Crystal	Symmetry	System	Functional	Remark	Result	expt.
fcc Sn	-	-	PBEsol	-	atomic volume 26.4 A^3/atom	Sn (I41/amd): volume 27.06 Å³/atom (298 K, diffraction)
Sn₃HfSe₈	R3̄m, #166	-	r2SCAN	-	E_form -0.66 eV per atom	-
GaScCu₂O₄	P3̄m1, #164	1 + 1 superlattice	PBEsol	-	electron effective mass m* 0.46 m_e	-
TaS₂	-	freestanding sheet, two layers, turned 180°, S over S	r2SCAN	-	E_vac − E_F 6.07 eV	-
Al₂VHfSb₂	F222, #22	-	PBE	-	E_form -0.14 eV per atom	-
ScNbRu2	Fm-3m	-	SevenNet-l3i5 (machine-learned potential)	-	atomic volume 16.2 A^3/atom	-
Mo4S3Se4Te	P3m1	-	PBE+D3(BJ)	-	atomic volume 19.2 A^3/atom	-
NiAuMgZn	P4/mmm	2 + 2 superlattice	PBE	-	E_form -0.28 eV per atom	-
BiSbSe₃	-	freestanding sheet	LDA	-	E_vac − E_VBM 5.90 eV	-
InI	Cmcm, #63	-	PBE	-	harmonic average of the effective mass of holes over crystal directions 0.191 m_e	-
InBN₂	P3m1, #156	-	PET-OMAD-S (machine-learned potential)	-	E_form 0.05 eV per atom	-
ordered In₀.₅Ga₀.₅Se	-	freestanding sheet, two layers, turned 180°, Se over a hollow	PET-OMAD-S+D3(BJ) (machine-learned potential)	-	adhesion energy between the two layers 0.492 J m⁻²	-
Fe2Co2PdPtNi2	R3m	2 + 2 superlattice	r2SCAN	doubtful: it includes the strain energy of another functional's geometry	E_form 0.05 eV per atom	-
ordered Cs₀.₅Rb₀.₅CuS₂	C2/m, #12	2 + 2 superlattice	r²SCAN+D3(BJ)	doubtful: it includes the strain energy of another functional's geometry	E_form -0.71 eV per atom	-
IrCo	P6̄m2, #187	3 + 3 superlattice	r2SCAN	-	magnetic moment 0.99 μB/atom	-
ordered Al₂Sb₀.₅As₀.₅Bi	P4̄m2, #115	3 + 3 superlattice	revPBE	-	calculated energy band gap 0.36 eV	-
Co₂Al₂WTi	Imm2, #44	1 + 1 superlattice	r2SCAN	-	calculated energy band gap 0.00 eV	-
ordered YAuSn₀.₅Ge₀.₅	P3m1, #156	1 + 1 superlattice	PBEsol	doubtful	density of states within about 0.4 eV of the Fermi energy 0.186 states/eV per atom	-
ordered Mo₀.₅W₀.₅N	P3m1, #156	2 + 2 superlattice	r²SCAN+rVV10	-	density of states within about 0.4 eV of the Fermi energy 0.338 states/eV per atom	-
InSe	-	freestanding sheet, two layers, turned 180°, Se over Se	MACE-MPA-0+D3(BJ) (machine-learned potential)	-	adhesion energy between the two layers 0.163 J m⁻²	-
TiNbCo2Pt2Al2	Pmmm	2 + 2 superlattice	r2SCAN	-	E_form -0.53 eV per atom	-
CdI₂	-	freestanding sheet, two layers, parallel, I over a deeper I	LDA	-	E_vac − E_VBM 6.33 eV	-
4H-ZnS	P6₃mc, #186	-	GLLB-SC	-	electron effective mass m* 0.21 m_e	ZnS (phase not stated): electron mass 0.28 m_e (300 K)
Ni₂PtPdCo₂	P3m1, #156	1 + 1 superlattice	SCAN	-	calculated energy band gap 0.00 eV	-
WSSe	-	freestanding sheet, two layers, turned 180°, S over Se	PBE	doubtful	E_vac − E_VBM 4.28 eV	-
GaAlAsP	Pmm2	1 + 1 superlattice	GLLB-SC	-	harmonic average of the effective mass of holes over crystal directions 0.261 m_e	-
Bi₂Se₃	-	freestanding sheet, two layers, parallel, Se over Bi	HSE06	-	calculated minimum direct band gap 1.095 eV	-
Nb2TiMoN4	P-3m1	1 + 1 superlattice	MACE-MPA-0 (machine-learned potential)	-	E_form -0.96 eV per atom	-
Ba₂F₂BrCl	P2₁/m, #11	2 + 2 superlattice	PBEsol	-	density 5.049 g/cm³; mean nearest-neighbour distance 2.828 Å; a-axis lattice constant 7.269 Å; b-axis lattice constant 4.398 Å; c 8.805 Å; lattice angle β of the conventional cell 90.11 °	-
ordered Ta₀.₅Nb₀.₅As₀.₅P₀.₅	Pm, #6	2 + 2 superlattice	SevenNet-0 (machine-learned potential)	-	G_H 61.24 GPa; VRH-averaged elastic modulus E 164.1 GPa; ν_H 0.340; polycrystalline longitudinal sound velocity 5.221 km/s; v_t (polycrystal) 2.571 km/s; Debye temperature from elastic constants 334.1 K	-
Ba2TaSnO6	P4/mmm	1 + 1 superlattice	PBEsol	-	atomic volume 14.4 A^3/atom	-
chalcopyrite ZnGeP2	I-42d	-	r2SCAN	-	harmonic average of the effective mass of holes over crystal directions 0.209 m_e	hole mass 0.5 m_e (260 to 430 K, transport)